Computed values

| formula | symmetry | case | theory | remark | result | observed |
|---|---|---|---|---|---|---|
| Hf4TiS5Se5 | P3m1 | - | HSE06+D3(BJ) | doubtful: the run may have ended in a false, metastable or unconverged electronic or spin state | computed smallest direct gap 0.530 eV | - |
| La3Al15Si5O37 | Cc | - | HSE | - | computed smallest direct gap 6.100 eV | - |
| diyttrium triselenide (Y2Se3) | R-3 | - | HSE | - | computed smallest direct gap 3.147 eV | - |
| SiI3At | Pmn2_1 | - | HSE06+D3 | - | computed smallest direct gap 3.345 eV; hole mass (harmonic mean over directions) 1.229 m_e | - |
| Au3AsSeS2 | Cm | - | HSE | - | computed smallest direct gap 1.821 eV | - |
| Mg3Nb2Se8 | C2/m | - | HSE | - | computed smallest direct gap 2.182 eV | - |
| hexasodium disilicate (Na6Si2O7) | P2/c | - | HSEsol | - | computed smallest direct gap 5.079 eV | - |
| CaPb2Te3 | Immm | - | WC | - | computed smallest direct gap 1.323 eV | - |
| PbB2S4 | I422 | - | HSE | - | computed smallest direct gap 3.425 eV | - |
| CdGe2Br6 | C2/m | - | HSE | - | computed smallest direct gap 3.395 eV; hole mass (harmonic mean over directions) 1.423 m_e; median energy of the optical transitions 6.202 eV | - |
| C16H8Br2P2O2 | P2_1/c | - | r2SCAN+rVV10 | doubtful: the cells may differ in a second way, such as a distortion that only some of them made, so their differences needn't come from the stated change | computed smallest direct gap 1.005 eV | - |
| mercury(II) sulfide (HgS) | R3m | - | HSE | - | computed smallest direct gap 0.439 eV | HgS (red, P3121): band gap = 2.07 eV |
| C5FeO5 | C2/c | +2% biaxial strain in the (001) plane | HSE06+D3 | - | computed smallest direct gap 4.944 eV; energy relative to the unstrained cell 0.278 meV/atom; mean in-plane stress, positive in tension 0.235 GPa | - |
| ordered In0.8Ga0.2As | I-4 | - | HSE | - | computed smallest direct gap 0.527 eV | In0.8Ga0.2As (alloy, zinc blende, F-43m): band gap = 0.56 eV (film, 77 K, photoluminescence) |
| In2Al6AsPSb6 | Cm | -4.5% biaxial strain in the (001) plane | HSE | - | computed smallest direct gap 0.468 eV; energy relative to the unstrained cell 48.07 meV/atom; mean in-plane stress, positive in tension -6.339 GPa | - |
| CdZrO3 | Pnma | at 5 GPa | DD-RSH-CAM | - | computed smallest direct gap 5.107 eV | - |